DFT results

At the PBEsol+SOC level, the (0001) surface of rhombohedral antimony (t_film = 7.4 Å) (remark: doubtful) shows a DOS within ~0.2 eV of EF of 0.097 states/eV per atom.
According to DFT-PBE, Cd2SSe (R-3m) has a DOS within ~0.4 eV of EF of 0.116 states/eV per atom.
According to PW91, a sheet of HfZrTaSe6 has a WF of 5.0 eV.
At the DFT (LDA) level, a neutral missing Li atom (V_Li) (site 3 of 5) in Li5PCl2 (P2/m) (relative to the pure elements, supercell of 32 atoms) (remark: doubtful: it includes the strain energy of another functional's geometry) shows a formation enthalpy of 1.9 eV.
According to MEAM (force field), hcp nickel has a V/N of 11 Å3/atom. Experimentally, Ni (Fm-3m) has a volume of 10.94 Å³/atom (diffraction).
According to PET-OMat-S (machine-learned potential), Pb substituting for In in In (Im-3m) (1 in 32) has a substitution energy E_sub of 0.0 eV.
According to DFT (LDA), the (010) surface of SnGe (Imm2) (21.5 Å thick hydrogen-passivated film) has a calculated Eg of 0.0 eV.
At the DFT-PBE level, perovskite barium tin oxide shows a V/N of 15 Å3/atom. Measurements on BaSnO3 (Pm-3m) find a volume of 13.87 Å³/atom (diffraction).
At the DFT-PBEsol level, a Zr-for-Ti substitution (Zr_Ti) in 211 MAX phase Ti2AlC (1 of 16 replaced) shows a DOS within ~0.4 eV of EF of 0.398 states/eV per atom.
At the vdW-DF-cx level, a Sn-for-Ga substitution (Sn_Ga) in GaAl (R-3m) (doped with 12.5% tin) (remark: doubtful: the k-mesh, or the interpolation on it, may be too coarse) shows a DOS within ~0.4 eV of EF of 0.408 states/eV per atom.
According to DFT (LDA), the (101) surface of KNi2Se2 (I4/mmm) (t_film = 11.1 Å) has a WF of 4.5 eV.
According to DFT-PBE, Cd5SSe2Te2 (R3m) has a bulk modulus of 41 GPa.
At the DFT (LDA) level, HfWO5 (Pm) shows a calculated Eg of 0.0 eV.
According to DFT-PBEsol, the (110) surface of Fe3Ni2 (C2/m) (t_film = 11.3 Å) has a net magnetization of 1.8 μB/atom.
According to DFT (LDA), the (001) surface of C49 TiSi2 (Cmcm) (3.6 Å film) (remark: doubtful: it includes the strain energy of another functional's geometry) has a surface formation energy of 2.0 J/m^2.
At the DFT (LDA) level, a sheet of WSSe (P-3m1) (2-layer slab) shows a conduction band minimum below the vacuum level of 3.4 eV.
According to DFT (LDA), the (101) surface of Ni2TlS2 (I4/mmm) (3.6 Å film) has a WF of 4.7 eV.
At the DFT-HSE06 level, a neutral Zr-on-Sr antisite defect (Zr_Sr) in Sr2ZrSnO6 (I4/m) (30-atom simulation cell) (remark: doubtful: the moment doesn't fit the electron count, so bands are partly filled on this k-mesh) shows a calculated maximum gap around the Fermi energy of 3.624 eV, a calculated highest occupied to lowest unoccupied eigenvalue gap of 0.000 eV, a total spin moment per cell of 1.247 Bohr magnetons and a maximum local spin moment of 0.707 Bohr magnetons.
At the LAK level, ZnCl2 (Pna21) shows a hole effective mass (harmonic mean over directions) of 1.396 m0.
At the HSE06@PBE level, a sheet of InTe (P-6m2) (3 layers) shows a calculated Eg of 1.1 eV. As measured, InTe (P63/mmc) has a band gap of 1.8 eV (film, 2 layers, scanning tunnelling spectroscopy).
According to SevenNet-l3i5 (machine-learned potential), WC-type vanadium mononitride (P-6m2) has a V/N of 9 Å3/atom. When VN (Fm-3m) is measured, the volume is 8.77 Å³/atom (diffraction).
At the WC level, the (10-10) surface of 4H-SiC (P63mc) (10.7 Å film, hydrogen-capped) shows a conduction band minimum below the vacuum level of 2.5 eV.
At the DFT (LDA) level, SnMgO2 (P21/m) (remark: doubtful: it includes the strain energy of another functional's geometry) shows a formation energy from the elements of -2.1 eV atom⁻¹.
At the MACE-MPA-0 (machine-learned potential) level, the (100) surface of MoGeSi (Pmn21) (t_film = 5.0 Å) shows a surface formation energy of 2.0 J/m^2.
At the DFT-r2SCAN level, Si4SnGe3 (P-43m) shows a largest normal-mode wavenumber at the simulation cell's Brillouin-zone center of 407.1 cm-1 and an enthalpy of mixing ΔH_mix from the F-43m end members SiSn and SiGe of 33.11 meV per atom.
According to vdW-DF2, a (001) film of cadmium metal (Cd) (roughly 11 Å in thickness, outermost Cd sites occupied by Ag) has a WF of 4.4 eV.
According to vdW-DF-cx, Cs2Y2Hg2Se3S3 (Cm) has a conduction-band effective mass of 0.27 m0.
According to DFT-r2SCAN, a (10-10) film of AuCuSn2 (thickness t ≈ 7 Å) (remark: doubtful) has a DOS within ~0.2 eV of EF of 0.556 states/eV per atom.
At the vdW-DF2 level, a sheet of HfZrS4 (C2/m) (2-layer slab) shows an E_vac − E_VBM of 6.6 eV.
At the DFT-PBE level, WMoO6 (Pmc21) shows a hole effective mass (harmonic mean over directions) of 1.820 m0.
According to PET-OMAD-S (machine-learned potential), the (11-20) surface of AlV (P-6m2) (t_film = 8.2 Å) has a surface formation energy of 2.0 J/m^2.
According to PBE+D3(BJ), Pt3TeSe5 (P3m1) has a unit cell dimension a of 3.824 angstrom and a unit-cell edge length c of 14.52 angstrom.